Simulation summary

formula  symmetry  case  functional  remark  WF [eV]  experimental value
Al3Ni2  R-3m  (0001) surface, 9.9 Å film  AM05  -  4.07  -
1T-titanium(IV) selenide  P-3m1, #164  two-dimensional (2D) nanosheet, layer count 1  LDA  -  5.59  -
Li3LaBi2  -  slab model of the (10-10) surface, thickness ≈ 12 Å  RPBE  -  3.28  -
AlB2-type ScB2  P6/mmm  (11-20) surface, 10.9 Å film  AM05  -  3.42  work function 5 eV (single crystal, (11-20) face, synchrotron X-ray photoemission)
(010) CrB-type zirconium monosilicide surface  -  t_film = 14.8 Å  LDA  -  3.15  -
ScSb3Se2Te4  -  Sn replacing Sb (site 2 of 3) in a sheet, 1 out of 6  LDA  doubtful  4.86  -
(001) MnP-type palladium monogermanide surface  Pnma, #62  t_film = 12.7 Å  PBE  -  4.46  -
ScGa3C3  P-6m2  (11-20) surface, 5.1 Å film  PBEsol  -  4.01  -
(101) θ-Al2Cu surface  -  t_film = 7.6 Å  LDA  -  4.64  -
(11-20) hexagonal RuPt surface  P-6m2, #187  t_film = 6.8 Å  r2SCAN  -  5.02  -
(100) monoclinic ordered TiGe0.5Si1.5 surface  C2, #5  t_film = 8.5 Å  PBE  -  4.21  -
(100) tetragonal NaMnP surface  P4/nmm, #129  t_film = 9.4 Å  PBE  -  3.13  -
(110) cubic molybdenum surface  Im-3m, #229  t_film = 13.2 Å  LDA  -  4.85  work function 4.95 eV ((110) face)
Fe2Co3  I4/mmm  (001) surface, 14.2 Å film  PBE  -  4.10  -
(100) rutile vanadium(IV) oxide surface  -  t_film = 6.8 Å  PBEsol  -  5.73  VO2 (P21/c): work function 4.81 eV
(110) orthorhombic Nb3MoCo2 surface  Fmm2, #42  t_film = 8.5 Å  PBE  -  3.77  -